Simulation summary

Ir5TiHf2B2 in P4/mbm, #127 was studied in PBE, where its computed band gap equals 0.00 eV. Within r²SCAN+rVV10, GaMgSbTe in R3m, #160 is found to have a computed band gap of 0.23 eV. Within GW (G₀W₀@r²SCAN), Cd3BeS4 in P63mc (start: r²SCAN) is found to have a computed band gap of 3.07 eV. MnNaN2 in I-42d, #122 was studied in HSE06, where its computed band gap equals 0.00 eV. Within HSE06, ZnWO4 (zinc tungsten oxide) in F-43m, #216 is found to have a computed band gap of 6.67 eV. LaRbS2 in R-3m, #166 was studied in r²SCAN+rVV10, where its computed band gap equals 2.92 eV. When LaRbS2 (R-3m) is measured, the optical gap is 3.84 eV (at room temperature, from photoluminescence excitation spectra, on an Eu-doped single crystal). CaK2C4 in Pn-3m, #224 was studied in HSE06, where its computed band gap equals 4.61 eV. Within HSE06, KSb2O3Br in R3m is found to have a computed band gap of 3.95 eV. Within HSE06, Mn3Ca2O8 in R-3m, #166 is found to have a computed band gap of 3.15 eV. Ba2HfTiS6 in Cm was studied in HSE06, where its computed band gap equals 0.89 eV. Within r2SCAN, Al2Mg2Ca in I4/mmm, #139 is found to have a computed band gap of 0.00 eV. Within HSE06, Be2KF5 in P31m, #157 is found to have a computed band gap of 9.31 eV. MnIrP in Pnma was studied in r2SCAN, where its computed band gap equals 0.00 eV. Within HSE06, SnBr2 (tin dibromide) in Fm-3m, #225 is found to have a computed band gap of 2.86 eV. In the lab, SnBr2 (Pnma) shows a band gap of 3.4 eV (powder, 300 K, diffuse reflectance). Ag2Y3Li7P6 in P31m, #157 was studied in r²SCAN+rVV10, where its computed band gap equals 0.60 eV. Within HSE06, PdGa2S4 in I4/m is found to have a computed band gap of 2.88 eV. Within HSE06, LuOF (lutetium oxide fluoride) in F-43m, #216 is found to have a computed band gap of 7.14 eV. Th2AsON in P3m1, #156 was studied in HSE06, where its computed band gap equals 1.50 eV. Fe2SeS3 in Pc was studied in r2SCAN, where its computed band gap equals 0.73 eV. Within r²SCANh, Li5Cu3S4 in P-42m is found to have a computed band gap of 2.86 eV. Within HSE06, TiCu3NaS4 in P-43m, #215 is found to have a computed band gap of 2.74 eV. TlPS3 in Immm, #71 was studied in HSE06, where its computed band gap equals 2.63 eV. Within DD-r²SCANH with spin-orbit coupling, K3GaAs2 in Ibam is found to have a computed band gap of 1.62 eV. Within HSE06, WKRb2O3F3 in Fmm2, #42 is found to have a computed band gap of 4.94 eV. Within HSE06, AgGaS2 (silver gallium disulfide) in Pmc21, #26 is found to have a computed band gap of 1.94 eV. In experiments on AgGaS2 (phase not stated), the band gap is 2.7 eV (single crystal, approximate). Ra2GdBiO6 in P63mc was studied in r2SCAN, where its computed band gap equals 2.34 eV. Within HSE06, MoScCaO4 in Imma, #74 is found to have a computed band gap of 2.81 eV. Within DD-RSH-CAM with spin-orbit coupling, cubic caesium tin chloride in Pm-3m, #221 is found to have a computed band gap of 1.20 eV. When CsSnCl3 (Pm-3m) is measured, the band gap is 2.83 eV (cubic perovskite, powder, 300 K, UV-visible diffuse reflectance). Within r2SCAN, Ir3Sc2Ge in P63/mmc, #194 is found to have a computed band gap of 0.00 eV. NiBe2SiS4 in Pmn21, #31 was studied in PBE, where its computed band gap equals 1.01 eV. Within DD-r²SCANH with spin-orbit coupling, BiAlO3 in Cm is found to have a computed band gap of 3.34 eV. Within r2SCAN, CoCu2YBa2O7 in Pmmm, #47 is found to have a computed band gap of 0.00 eV.